Simulation summary

Crystal & Space group & Theory & Volume per atom [Å³ per atom] & measured \\
\hline
magnesium beryllium selenide (MgBe$_{3}$Se$_{4}$) & Pmn2$_{1}$ & r2SCAN+rVV10 & 19.1 & - \\
enargite-type copper(I) tetrathiophosphate & - & r2SCAN+rVV10 & 16.9 & volume 17.52 Å³/atom (diffraction) \\
CoSbS (cobalt sulfoantimonide) & P2$_{1}$3 & r2SCAN+rVV10 & 16.3 & CoSbS (Pmn21): volume 17.15 Å³/atom (diffraction) \\
In7As5S3 & Cm & r2SCAN+rVV10 & 27.4 & - \\
Co$_{21}$Ge$_{2}$B$_{6}$ & Fm-3m & r2SCAN meta-GGA & 9.7 & - \\
HgSiF$_{6}$ (mercuric silicofluoride) & R-3 & r2SCAN meta-GGA & 12.5 & - \\
lutetium magnesium gold sulfide (LuMgAuS$_{3}$) & R3m & HSEsol & 24.0 & - \\
indium gallium selenide (In$_{3}$GaSe$_{3}$) & Pnnm & r2SCAN meta-GGA & 27.3 & - \\
intermetallic Zr$_{2}$Nb$_{5}$In & P4/mmm & r2SCAN meta-GGA & 19.7 & - \\
BaFe$_{2}$As$_{2}$ (barium iron arsenide) & I4/mmm & r2SCAN meta-GGA & 21.5 & volume 20.43 Å³/atom (293 K, diffraction) \\
intermetallic W$_{3}$Mo & Pm-3n & r2SCAN meta-GGA & 16.1 & - \\
zirconium titanium carbide (ZrTi$_{4}$C$_{5}$) & I4/m & r2SCAN meta-GGA & 10.8 & - \\
Ge2SiH2SeCl2 & P21/c & r2SCAN+rVV10 & 23.1 & - \\
intermetallic CsSnBi & P6$_{3}$mc & r2SCAN meta-GGA & 44.0 & - \\
calcium lanthanum oxide (Ca$_{3}$LaO$_{4}$) & Pm-3m & r2SCAN meta-GGA & 14.8 & - \\
B$_{2}$OS$_{2}$ & R-3m & rev-vdW-DF2 & 12.9 & - \\